Calculated properties

As measured, CuGaTe2 (I-42d) has a thermal conductivity of 6.4 W/(m K) (chalcopyrite). Within HSE06, chalcopyrite copper gallium telluride (temperature: 300) is found to have a κ_ph at room temperature along the most thermally conductive direction, from the BTE at the HSE06 level of 10.26 W/(m K), a mean lattice contribution to the thermal conductivity at room temperature with all elements monoisotopic (Boltzmann equation, HSE06) of 10.09 W/(m K), a relative weight of the four-phonon channel in the scattering of phonons that carry heat, from HSE06-based Boltzmann transport at room temperature of 15.2 %, a mean free path above which phonons carry half of the heat at room temperature (Boltzmann transport, HSE06) of 160.5 nm, a HSE06 lattice thermal conductivity in the a direction at room temperature from the phonon BTE of 9.73 W/(m K) and a bb component of the lattice thermal conductivity tensor at room temperature (BTE with HSE06 force constants) of 9.73 W/(m K).

Cd5TeS4 in I-4m2 was studied in strained cells' stresses (r²SCAN), where its P-wave modulus M as provided to AMSET equals 77 GPa.

In experiments on La4O4Se3 (Amm2), the volume is 21.19 Å³/atom (diffraction). La4O4Se3 in Amm2, No. 38 was studied in r2SCAN, where its volume equals 21 Å^3/atom.

MgSb4Te7 in P-3m1, No. 164 was studied in derived from AMSET without the carriers' screening of phonons (r²SCAN's bands fitted to HSE06's, with spin-orbit coupling), and from the phonons' Boltzmann equation (r²SCAN+rVV10), where its maximum p-type thermoelectric figure of merit at 900 K (κ_L scaled from 300 K) equals 0.495.

In3Ce2Ge3 in Pmmm, No. 47 was studied in r2SCAN, where its calculated density equals 7.55 g/cm^3, its decomposition energy ΔE_d (compound minus competing phases) equals 28 meV atom⁻¹, its energy of cohesion equals 3.85 eV/atom and its electronic DOS g(E_F) equals 0.76 per eV per atom.

Within perturbation theory (r²SCAN), Zn2TeS in Cm is found to have an electronic relative permittivity ε_el provided to AMSET of 6.8.

Within HSE06, SnMgBi2O6 in P21/c, No. 14 (temperature: 300) is found to have a c-axis lattice thermal conductivity at room temperature from the Boltzmann transport equation with HSE06 of 1.32 W/(m K).

phosphorus in P63/mmc, No. 194 was studied in r²SCAN+D4 with the gap of HSE06, with independent particles, where its Im(ñ) of the film at 193 nm equals 2.16 and its index of refraction of the film at 193 nm equals 2.25.